DFT (r2SCAN) gives Pt7Ag (space group Fm-3m) (remark: doubtful) a mean density of states in a window of roughly ±0.2 eV centred on EF of 1.291 states/eV per atom.
DFT (r2SCAN) gives tetragonal SiW (space group No. 129) a mean density of states in a window of roughly ±0.2 eV centred on EF of 0.217 states/eV per atom, an average electron speed at the Fermi level of 5.086 10⁵ m/s, an unscreened plasma energy averaged over polarisation directions of 3.384 eV, a basal-plane Drude plasma energy ħω_p of 3.386 eV, a bare c-axis plasma frequency ωp,c of 3.379 eV and a ρ × λ (directional average) of 26.72 10⁻¹⁶ Ω m².
LDA (VWN) gives hexagonal YZn₅ (space group No. 191) a mean density of states in a window of roughly ±0.2 eV centred on EF of 0.330 states/eV per atom.
DFT-LDA predicts that tetragonal ZrHfMo (space group No. 107) has a mean density of states in a window of roughly ±0.2 eV centred on EF of 1.546 states/eV per atom and an average electron speed at the Fermi level of 2.935 10⁵ m/s.
r2SCAN+rVV10 predicts that trigonal NbPtS₃Se (space group No. 156) has a mean density of states in a window of roughly ±0.2 eV centred on EF of 0.382 states/eV per atom.
DFT (PBEsol) predicts that orthorhombic LaYCuGe (space group No. 38) has a mean density of states in a window of roughly ±0.2 eV centred on EF of 0.950 states/eV per atom, an average electron speed at the Fermi level of 2.454 10⁵ m/s, a modulus of rigidity (Hill average) of 30.86 GPa, a Young's modulus (Voigt–Reuss–Hill average) of 80.01 GPa, an unscreened plasma energy averaged over polarisation directions of 2.939 eV and a ρ × λ (directional average) of 15.24 10⁻¹⁶ Ω m².
hybrid DFT (HSE06) gives cubic Mn₃Ir (space group No. 221) a mean density of states in a window of roughly ±0.2 eV centred on EF of 0.309 states/eV per atom, a spin polarization ratio near the Fermi energy of -33.68 % and a maximum atom-resolved spin moment of 4.321 μB. In the lab, it shows an ordered moment of 2.6 μB (L12 (AuCu3 type), for Mn).
BEEF-vdW gives ReRh2 (space group Cmcm) (-1% biaxial strain in the (010) plane) a mean density of states in a window of roughly ±0.2 eV centred on EF of 0.675 states/eV per atom, an energy difference ΔE with respect to the unstrained lattice of 5.687 meV atom⁻¹ and a mean in-plane stress (negative in compression) of -6.260 GPa.
MS-B86bl predicts that tetragonal WRuNi₂ (space group No. 123) has a mean density of states in a window of roughly ±0.2 eV centred on EF of 0.737 states/eV per atom and an energy difference ΔE with respect to the I-4m2 phase of 11.07 meV atom⁻¹.
r2SCAN+rVV10 predicts that SnVS4 (space group R3m) has a mean density of states in a window of roughly ±0.2 eV centred on EF of 0.189 states/eV per atom, a spin polarization ratio near the Fermi energy of 58.25 % and a maximum atom-resolved spin moment of 1.160 μB.
optB88-vdW gives alpha-Pt₂Si (sheared by +5.4% between the [110] and [001] axes) a mean density of states in a window of roughly ±0.2 eV centred on EF of 0.246 states/eV per atom, an average electron speed at the Fermi level of 10.81 10⁵ m/s, an energy difference ΔE with respect to the unstrained lattice of 6.595 meV atom⁻¹ and a tangential stress of 2.344 GPa.
DFT (PBEsol) gives TiPt6Pd (space group P4/mmm) a mean density of states in a window of roughly ±0.2 eV centred on EF of 0.912 states/eV per atom.
MS-B86bl gives cubic BaMgZnAl (space group No. 216) (under 1.5 GPa) a mean density of states in a window of roughly ±0.2 eV centred on EF of 0.457 states/eV per atom and an average electron speed at the Fermi level of 6.962 10⁵ m/s.
rev-vdW-DF2 predicts that tetragonal SrPtGa₃ (space group No. 107) (under 5 GPa) has a mean density of states in a window of roughly ±0.2 eV centred on EF of 0.406 states/eV per atom.
M06-SX predicts that cubic TaCo₂Al (space group No. 225) ((001) in-plane biaxial strain of -2.25%, no out-of-plane cell relaxation) has a mean density of states in a window of roughly ±0.2 eV centred on EF of 0.109 states/eV per atom, a spin polarization ratio near the Fermi energy of 98.12 % and a maximum atom-resolved spin moment of 1.361 μB. Experiment gives unstrained TaCo2Al (Fm-3m) an ordered moment of 0.75 μB (for Co).
DFT-LDA predicts that MnPd2Pb (space group Fm-3m) (+2.4% biaxial strain in the (001) plane, other dimensions held) has a mean density of states in a window of roughly ±0.2 eV centred on EF of 0.581 states/eV per atom, an average electron speed at the Fermi level of 5.364 10⁵ m/s, a spin polarization ratio near the Fermi energy of -5.31 % and a maximum atom-resolved spin moment of 4.023 μB.